Simulation summary

Compound & Space group & System & Theory & Remark & Result & experimental value \\
\hline
ordered Al2CS0.5Se0.5 & I-4 & - & PET-OMAD-S (machine-learned potential) & - & elastic constant C44 89.47 GPa; Poisson's ratio (Hill average) 0.257; longitudinal speed of sound in a polycrystal 7.774 km/s; transverse speed of sound in a polycrystal 4.445 km/s; elastic Debye temperature 586.0 K & - \\
rock-salt ZrN & Fm-3m & +3% biaxial strain in the (111) plane, other dimensions held & TM & - & density of states within about 0.2 eV of the Fermi level 0.354 states/eV per atom; mean Fermi velocity 9.517 10⁵ m/s; Drude plasma energy (mean over directions) 8.306 eV; Drude plasma energy (in the basal plane) 8.293 eV; Drude plasma energy (along c) 8.331 eV; resistivity times mean free path, ρλ (mean over directions) 7.023 10⁻¹⁶ Ω m² & ZrN (Fm-3m): plasma energy 7.35 eV (film, 295 K, Drude-Lorentz fit to published optical spectra), plasma energy 7.66 eV (film, 295 K, Drude-Lorentz fit to published optical spectra) \\
PN2F5 & P1 & under an applied pressure of 3 GPa & r2SCAN+D3(BJ) & doubtful & lowest optical phonon at the zone centre (negative if imaginary) 51.13 cm⁻¹ & - \\
B3As2Sb & Imm2 & under biaxial strain of -1.2% in the (010) plane & PBEsol & - & volume 14.7 Å³ per atom & - \\
CaLaRhCu & Amm2 & - & WC & doubtful: it includes the strain energy of another functional's geometry & formation energy -0.38 eV per atom & - \\
Ba2CaMgC4O12 & Pm & - & SevenNet-l3i5+D3(BJ) (machine-learned potential) & without LO-TO splitting & highest zone-center phonon frequency 1506 cm⁻¹ & - \\
CsLiMgO2 & C2/m & - & MACE-MPA-0 (machine-learned potential) & - & lowest optical phonon at the zone centre (negative if imaginary) 34.52 cm⁻¹ & - \\
TiWS2Te2 & P-6m2 & - & rVV10 & - & shear modulus (Hill average) 23.12 GPa; Young's modulus (Hill average) 59.45 GPa; elastic constant C11 128.2 GPa; elastic constant C12 36.05 GPa; elastic constant C13 19.36 GPa; elastic constant C33 53.30 GPa & - \\
ordered Ge0.5Sn0.5S & Amm2 & - & rVV10 & - & mean electron effective mass 0.22 electron masses & - \\
Li2H4O2BrI & Pmm2 & uniaxially strained by +0.5% along [001] & r2SCAN+D3(BJ) & - & energy relative to the unstrained cell 0.036 meV/atom; uniaxial stress, positive in tension 0.169 GPa & - \\
Zr2CrN & R-3m & - & PET-OMat-S (machine-learned potential) & - & formation energy -0.62 eV per atom & - \\
FeCo4 & R-3m & - & PBEsol & - & bulk modulus 227 GPa & - \\
MoP & P-6m2 & +2% biaxial strain in the (11-20) plane, other dimensions held & PET-OMat-S (machine-learned potential) & - & energy relative to the unstrained cell 19.86 meV/atom; mean in-plane stress, positive in tension 10.36 GPa & - \\
TaNbSi3As & Cm & - & SOGGA & - & density of states within about 0.2 eV of the Fermi level 0.556 states/eV per atom & - \\
KAlGeO4 & I-4 & - & LDA & without LO-TO splitting & highest zone-center phonon frequency 882 cm⁻¹ & - \\
Zr2Rh2AsP & P-4m2 & - & r2SCAN+D3(BJ)-ATM & - & mean electronic relative permittivity 15.00; long-wavelength refractive index (mean over directions) 3.873 & - \\
TiS2 & P63mc & +2.4% (0001) biaxial strain, out-of-plane dimension fixed & rVV10 & without LO-TO splitting & highest zone-center phonon frequency 346 cm⁻¹ & - \\
MgCuGa & I4mm & - & LDA & - & calculated band gap 0.00 eV & - \\
AuNCO & Cmcm & - & r2SCAN & - & lowest optical phonon at the zone centre (negative if imaginary) 24.34 cm⁻¹; mean electronic relative permittivity 5.036; long-wavelength refractive index (mean over directions) 2.244 & - \\
Ga5N2Sb3 & R3m & - & r2SCAN & - & density 5.747 g/cm³; mean distance to the nearest neighbour 2.264 Å; lattice constant a 3.910 Å; lattice constant c 48.57 Å; mean distance from the Sb site to its 4 nearest neighbours 2.567 Å & - \\
Cd3Mg2S3Se2 & R3m & - & r2SCAN & - & lowest optical phonon at the zone centre (negative if imaginary) 29.37 cm⁻¹; lattice thermal conductivity across the c axis at 300 K 9.890 W/(m K) & - \\
B5N3PAs & Imm2 & - & SG4 & - & volume 8.2 Å³ per atom & - \\
Ir4Mg3In5 & P-43m & - & PET-OMat-S (machine-learned potential) & without LO-TO splitting & highest zone-center phonon frequency 233 cm⁻¹ & - \\
VSi2I6 & C2/m & - & rVV10 & without LO-TO splitting & highest zone-center phonon frequency 233 cm⁻¹ & - \\
BaPdZn2Si & I4mm & - & PBEsol & - & lowest optical phonon at the zone centre (negative if imaginary) 76.71 cm⁻¹ & - \\
Pt & Fm-3m & uniaxially strained by +1% along [001] & OFR2 & - & resistivity times mean free path, ρλ (in the basal plane) 3.485 10⁻¹⁶ Ω m²; resistivity times mean free path, ρλ (along c) 3.543 10⁻¹⁶ Ω m²; energy relative to the unstrained cell 0.702 meV/atom; uniaxial stress, positive in tension 1.513 GPa & - \\
BaPd2Zn2 & Fmmm & - & HSE06 & - & density of states within about 0.4 eV of the Fermi level 0.290 states/eV per atom & - \\
SrNbP2O8 & C2/m & - & PET-OMat-S (machine-learned potential) & - & bulk modulus 65 GPa & - \\
zincblende MgSe & - & +2.4% (111) biaxial strain, out-of-plane dimension fixed & DD-r2SCANH & - & calculated smallest direct gap 4.258 eV & unstrained MgSe (zinc blende, F-43m): band gap 4.05 eV (300 K) \\
HfAgSn2 & P4/mmm & - & rMS-RPBEl & - & formation energy -0.17 eV per atom & - \\
BaBiBS4 & C2/m & - & B3PW91 & - & calculated band gap 3.21 eV & band gap 2.34 eV (experimental value quoted from Geng et al.) \\
WRhAl & P3112 & - & r2SCAN & - & formation energy -0.26 eV per atom & - \\